Q: What does DFT-r2SCAN give for intermetallic La2Pd3Au4 (space group Cmcm)?
A: The volume per atom is 19.9 Å^3/atom.

Q: What does DFT-HSE06 give for Ba2CuO2Cl (space group R-3m)?
A: The calculated direct band gap is 3.88 eV and the calculated electronic band gap E_g with SOC included is 3.86 eV.

Q: What does DFT-r2SCAN give for the (011) face of BaAu2SnS4 (barium gold tin sulfide) (space group C2221)?
A: The VBM depth below vacuum is 5.87 eV.

Task: estimate the DFT-HSE06 result for BaCu2SiS4 (space group P3121).
Answer: net magnetic moment μ 0.00 μ_B/atom

Task: estimate the r2SCAN+U result for Ba7LuCu24O32 (barium lutetium copper oxide) (space group Fmmm) (remark: the magnetic order is undecided).
Answer: net magnetic moment μ 0.00 μ_B/atom

Q: What does DFT-HSE06 give for ordered Ga0.125Al0.875N (space group Cm)?
A: The net magnetic moment μ is 0.00 μ_B/atom.

Q: What does DFT-r2SCAN give for a neutral Pt vacancy (V_Pt) in intermetallic MnPt3 (space group I4/mmm) (Pt-rich limit)?
A: The defect formation energy is 0.83 eV.

Q: What does DFT-r2SCAN give for a neutral N vacancy (V_N) in SrCuN (strontium copper nitride) (space group Pnma) (N-rich limit)?
A: The defect formation energy is 2.11 eV.

Task: estimate the r2SCAN, against HSE06's band edges result for an interstitial Ni atom (Ni_i) in monoclinic hafnium oxide (space group P21/c).
Answer: defect donor level below the conduction band edge 1.73 eV and depth ΔE of the deepest defect level from the closer of E_c and E_v 2.70 eV

Q: What does DFT-r2SCAN give for Ti18Si36As (space group Cm) (spin polarisation off)?
A: The theoretical density is 4.09 g/cm3, the energy of cohesion is 5.08 eV per atom and the Fermi-level density of states is 0.314 per eV per atom.

Task: estimate the r2SCAN+U result for double perovskite barium magnesium tungstate.
Answer: theoretical density 7.19 g/cm3 and formation energy ΔE_cp relative to the most competing phases -54 meV/atom

Task: estimate the GW (G0W0@HSE06) result for beta-tantalum oxynitride (space group P21/c) (start: HSE06).
Answer: calculated bandgap 3.35 eV
Experiment gives TaON (P21/c) an optical gap of 2.4 eV (at an unstated temperature, by diffuse reflectance).

Task: estimate the r2SCAN, against HSE06's band edges result for an interstitial Ag atom (Ag_i) in ordered In0.5Ga1.5O3 (space group P-1).
Answer: depth ΔE of the deepest defect level from the closer of E_c and E_v 0.90 eV

Q: What does DFT-r2SCAN give for YRuIn2 (space group Cmcm)?
A: The shear modulus G is 30 GPa and the Young's modulus is 81 GPa.

Task: estimate the DFT-HSE06 result for Gd3InO6 (gadolinium indium oxide) (space group Ia-3).
Answer: calculated direct band gap 3.71 eV

Q: What does DFT-r2SCAN give for BiNbO4 (space group Pnna)?
A: The compression modulus is 88 GPa.

Q: What does r2SCAN, from the elastic constants give for Sc5SbS4 (space group Immm)?
A: The longitudinal sound velocity v_l (polycrystalline average) is 6.37 km/s, the polycrystalline shear wave velocity v_s is 3.62 km/s and the Debye characteristic temperature from elastic data is 437 K.

Q: What does RPBE give for the (110) face of AgMg2GaS4 (silver magnesium gallium sulfide) (space group Pmn21)?
A: The DFT-RPBE adsorption energy E_ads of H is 1.50 eV.

Q: What does DFT-r2SCAN give for intermetallic Li2CaAu3 (space group P63/mmc)?
A: The E_form is -0.63 eV per atom.

Task: estimate the DFT-r2SCAN result for Co2Ge (space group Pnma) (no spin).
Answer: volume per atom 11.1 Å^3/atom

Task: estimate the DFT-r2SCAN result for the (001) face of C11b HfPd2 (remark: on (001), O next to Hf, H to Hf and Pd).
Answer: energy barrier for H2O dissociation from the molecularly adsorbed state (r²SCAN) 0.53 eV, dissociative adsorption barrier of gas-phase H2O (r2SCAN) 0.05 eV, E_ads(dissociated H2O, adjacent fragments, r2SCAN) -1.53 eV and r2SCAN TS energy for H2O dissociation relative to the gas-phase molecule and clean surface 0.052 eV

Q: What does r2SCAN+rVV10 give for the (010) face of Ag2HgGeTe3Se (space group Cm)?
A: The surface energy σ is 0.45 J/m^2.

Task: estimate the DFT-r2SCAN result for the (111) face of intermetallic CoGa2 (space group P4/mmm).
Answer: vacuum work function 4.62 eV

Q: What does r2SCAN+rVV10 give for a neutral Ag vacancy (V_Ag) in Ag2PbHgTeSe3 (space group Cm)?
A: The vacancy-induced change in total magnetic moment is 0.00 Bohr magnetons.